## Cd4S3Te (space group P3m1), -3.6% biaxial strain in the (0001) plane
DFT (PBEsol) results
a-axis length: 4.083 Å
length of lattice vector c: 14.34 Å
mass density: 5.403 g/cm3
average nearest-neighbor distance: 2.535 Å
shortest bond length from Cd to its first coordination sphere: 2.487 Å
distance from Cd to its farthest first-shell neighbor: 2.784 Å

## CoNiO4, 2D sheet, +2% uniaxial strain along a shortest lattice vector
DFT (PBEsol) results
electron work function: 7.61 eV

## CdSe3TeZn3 (space group Pmm2)
PBE0@PBE results
theoretical lowest direct bandgap: 2.322 eV

## AlSe2Tl (space group I4/mcm), +0.75% biaxial strain in the (100) plane
PET-MAD-S 1.6 (machine-learned potential) results
mean atomic volume: 26.8 Å³/atom

## PdAuSn8 (space group C222), +1.5% biaxial strain in the (001) plane
LAK results
near-Fermi-level density of states (DOS, window half-width ≈ 0.2 eV): 0.390 states/eV per atom

## WS2, sheet, +1.5% biaxial strain in its plane
DFT (LDA) results
average nearest-neighbor distance: 2.393 Å
thickness d from the bottommost to the topmost atom: 3.084 Å
shortest bond length from W to its first coordination sphere: 2.393 Å
distance from W to its farthest first-shell neighbor: 2.393 Å

## C4Si3Zr (space group P3m1)
MACE-MPA-0 (machine-learned potential) results
lowest zone-center optical phonon frequency (negative if imaginary): 10.16 1/cm

## Ta (space group Fm-3m)
SCAN results
mean atomic volume: 18.1 Å³/atom
lab value: Ta (P-421m): volume = 18.44 Å³/atom (295 K, diffraction)

## GaGeLa (space group I-4m2)
DFT (PBE) results
mean atomic volume: 23.7 Å³/atom

## KLaO6Sn2 (space group P4/mmm)
DFT (r2SCAN) results
mean atomic volume: 13.4 Å³/atom

## Ge2SSe7Sn2 (space group Cm)
SCAN results
remark: doubtful: it includes the strain energy of another functional's geometry
E_form: -0.22 eV per atom

## As2PbSi (space group R3m)
r²SCAN+rVV10 results
near-Fermi-level density of states (DOS, window half-width ≈ 0.2 eV): 0.094 states/eV per atom

## NiPt (space group P-3m1)
SevenNet-l3i5 (machine-learned potential) results
mean atomic volume: 14.2 Å³/atom

## Cd2MgTe4Zn (space group Cm), -1% biaxial strain in the (001) plane
PET-OMAD-S (machine-learned potential) results
mean atomic volume: 32.1 Å³/atom

## Al4InSb5 (space group R3m)
vdW-DF2 results
conduction-band effective mass: 0.06 m₀

## Hf2NbTe8Zr (space group P-3m1)
DFT (r2SCAN) results
near-Fermi-level density of states (DOS, window half-width ≈ 0.4 eV): 0.370 states/eV per atom

## AgCuCl2 (space group P3m1), +1.2% biaxial strain in the (0001) plane
AM05 results
hole effective mass m_h* harmonically averaged over directions: 1.079 m₀
strain energy E_s: 0.645 meV/atom
mean biaxial stress (tension positive): 0.398 GPa

## diamond-cubic germanium (space group Fd-3m)
DFT (LDA) results
remark: without LO-TO splitting
highest phonon wavenumber at q = 0 (without LO–TO splitting): 290 1/cm
lab value: highest zone-centre phonon = 300 cm⁻¹ (at room temperature, by Raman spectroscopy, on intrinsic Ge)

## Br4ClK5 (space group I4/mmm)
PBEsol+D3 results
elastic tensor component C13: 4.48 GPa
elastic tensor component C33: 38.34 GPa
elastic tensor component C44: 4.85 GPa
isotropic Poisson ratio (VRH): 0.277
longitudinal sound velocity v_l (polycrystalline): 3.152 km/s
polycrystalline transverse sound velocity: 1.751 km/s

## C2TaV (space group P4/mmm)
DFT (PBE) results
mean atomic volume: 10.3 Å³/atom

## alpha-titanium
PBEsol+SOC results
mean atomic volume: 16.7 Å³/atom
lab value: volume = 17.64 Å³/atom (diffraction)

## Ga2SeS (space group P3m1)
PBE+D3(BJ) results
a-axis length: 3.692 Å
length of lattice vector c: 31.40 Å
mass density: 4.487 g/cm3
average nearest-neighbor distance: 2.417 Å
shortest bond length from S to its first coordination sphere: 2.378 Å
distance from S to its farthest first-shell neighbor: 2.381 Å

## O4SbTa (space group I-4m2)
SevenNet-0 (machine-learned potential) results
lowest zone-center optical phonon frequency (negative if imaginary): 40.09 1/cm

## BaSrAl8 (space group Cmmm), -0.8% uniaxial strain along [100]
SevenNet-0 (machine-learned potential) results
remark: without LO-TO splitting
highest phonon wavenumber at q = 0 (without LO–TO splitting): 296 1/cm

## CrN2Zr (space group P-6m2)
PW91 results
avg. Fermi velocity v_F: 1.717 10⁵ m/s

## Be5Sc (space group P6/mmm), -1.5% biaxial strain in the (0001) plane
DFT (r2SCAN) results
lattice strain Δd/d_0 of the (0001) planes: 0.562 %

## MgSb2Si (space group R3m)
SCAN results
theoretical band gap: 0.00 eV

## Ag2BrI (space group P4/mmm)
PET-OMAD-S (machine-learned potential) results
mean atomic volume: 24.9 Å³/atom

## Ta2AgCu3 (space group P3m1)
DFT (r2SCAN) results
near-Fermi-level density of states (DOS, window half-width ≈ 0.2 eV): 0.602 states/eV per atom

## AsMnNa (space group P4/nmm), -2.4% biaxial strain in the (110) plane
TASK results
hole effective mass m_h* harmonically averaged over directions: 0.466 m₀
max. atomic spin moment m_s: 3.980 Bohr magnetons
lab value: unstrained AsMnNa (tetragonal Cu2Sb-type, P4/nmm): ordered moment = 4 μB (powder, for Mn, neutron diffraction)

## Zn6MnO8 (space group Fm-3m)
DFT (PBE) results
net magnetization: 0.20 μB per atom

## 2H-aluminium nitride, -1.6% uniaxial strain along [0001]
PBEsol+D3 results
theoretical band gap: 4.29 eV
lab value: unstrained AlN (wurtzite, P63mc): band gap = 6.2 eV (298 K)